| formula | symmetry | case | experiment | method | remark | result |
|---|---|---|---|---|---|---|
| orthorhombic CsPbBr₃ | - | +1% uniaxial strain along [001] | - | DD-r²SCANH | - | calculated direct band gap 4.807 eV |
| triclinic CuInSnTeSe₃ | P1, no. 1 | -2.4% uniaxial strain along [010] | - | DFT-LDA | - | calculated direct band gap 0.251 eV |
| B1 CdO | - | - | smallest direct gap 2.3 eV (rocksalt, optical band gap) | r²SCAN | doubtful: the gap is so narrow that the bands may be crossed or inverted | calculated direct band gap 1.329 eV |
| orthorhombic Ta₃N₅ | Cmcm, no. 63 | -1.5% uniaxial strain along [001] | - | HSE12s | - | calculated direct band gap 2.495 eV |
| monoclinic SbGa₃Se₄Te₂ | Cm, no. 8 | +1.6% uniaxial strain along [100] | - | evGW0@r²SCAN | - | calculated direct band gap 2.049 eV |
| GeSb₂Te₄ | - | 2D sheet, +1% uniaxial strain along a shortest lattice vector | - | HSE06@PBE | - | calculated direct band gap 0.753 eV |
| trigonal BaBe₂CdB₂O₆F₂ | P3̄, no. 147 | - | - | HSE | - | calculated direct band gap 6.562 eV |
| tetragonal AgAlSe₂ | P4̄m2, no. 115 | +1.5% biaxial strain in the (001) plane | unstrained AgAlSe2 (I-42d): band gap 2.5 eV | HSEsol | - | calculated direct band gap 1.632 eV; 50th-percentile optical transition energy 6.312 eV |
| monoclinic Sb₂AsS₂ | C2/m, no. 12 | +1.5% biaxial strain in the (100) plane | - | HSE06+D3 | - | calculated direct band gap 0.857 eV; total energy per atom referenced to zero strain 2.522 meV/atom; mean in-plane normal stress in the tension-positive convention 1.162 GPa |
| triclinic C₁₈H₁₀Cl₂O₂S₂ | P1̄, no. 2 | - | optical gap 2.08 eV (295 K, optical spectroscopy) | HSE06+D3(BJ) | - | calculated direct band gap 2.018 eV |
| trigonal Pb₃Sn₃S₄Se₂ | P3m1, no. 156 | -3% uniaxial strain along [11-20], other dimensions held | - | CAM-B3LYP | doubtful: it relaxed to a cell whose proportions differ from the given one's by over 8% | calculated direct band gap 3.168 eV; total energy per atom referenced to zero strain 5.978 meV/atom; uniaxial stress (+ tensile, − compressive) -2.262 GPa |
| brannerite-type ZnV2O6 | C2/m | +2% uniaxial strain along [001] | unstrained ZnV2O6 (C2/m): smallest direct gap 2.6 eV (powder, diffuse reflectance) | r²SCAN | - | calculated direct band gap 2.596 eV |